Computed values

* ilmenite MgO3Ti, under uniaxial strain of -4.5% in the [0001] direction: r²SCAN atomic volume 9.9 Å³ per atom; vs observed: unstrained MgO3Ti (R-3): volume = 10.26 Å³/atom (diffraction)
* Cd2In3VZn (space group No. 12): optB86b-vdW density of states N(E) averaged over approximately EF ± 0.2 eV 0.398 states/eV per atom
* Ge2O6TiZr (space group No. 6): HSE theoretical band gap 3.57 eV
* H11Na2O8P (space group No. 31), under uniaxial strain of +1.5% in the [100] direction: r2SCAN+D3(BJ) (remark: without LO-TO splitting) highest-frequency Γ mode without LO–TO splitting 3590 cm⁻¹
* Na2MnSnSe4 (space group I-4), +2.4% uniaxial strain along [001]: PET-OMat-S (machine-learned potential) (remark: doubtful: it relaxed to a cell whose proportions differ from the given one's by over 8%) strain energy Es 0.241 meV/atom, uniaxial normal stress (compression negative) 0.113 GPa
* Ag4Cr (space group No. 2), using the CrPt4 cell parameters: PBEsol+DMFT theoretical band gap 0.00 eV
* Ba2O6PdZr (space group No. 225): HSE theoretical band gap 2.88 eV
* C8H12N4 (space group No. 2): HSE06+D3 CBM effective mass 3.04 m0